Calculated properties

Q: What does r2SCAN give for YThB4 in P6/mmm?
A: The calculated band gap is 0.00 eV.

Q: What does HSE06 give for ferroelectric SnPS3?
A: The calculated band gap is 2.82 eV.

Q: What does r2SCAN give for NbTc2Ga in Fm-3m?
A: The calculated band gap is 0.00 eV.

Task: estimate the HSE06 result for Na4LiTlSe4 in I222.
Answer: calculated band gap 1.91 eV

Q: What does HSE06 give for TcP4 in Pbca?
A: The calculated band gap is 1.61 eV.

Q: What does GW (G0W0 from r²SCAN) give for LuHf2TaO8 in P1?
A: The calculated band gap is 5.63 eV.

Q: What does r²SCAN+rVV10 give for zinc-blende BePo in F-43m?
A: The calculated band gap is 1.88 eV.

Task: estimate the HSE06+D3 result for CsNbS2 in P6_3/mmc.
Answer: calculated band gap 0.38 eV

Q: What does HSE06 give for Na3PS4 in I-43m?
A: The calculated band gap is 3.46 eV.
In the lab, Na3PS4 (P-421c) shows a band gap of 4.05 eV (powder, UV-vis diffuse reflectance).

Task: estimate the r2SCAN result for InPaF6 in Cmme.
Answer: calculated band gap 1.76 eV

Q: What does HSE06 give for Ba3Rh(CN)3 in P6_3/m?
A: The calculated band gap is 0.96 eV.

Task: estimate the HSE06 result for IrSbP in P21/c.
Answer: calculated band gap 1.49 eV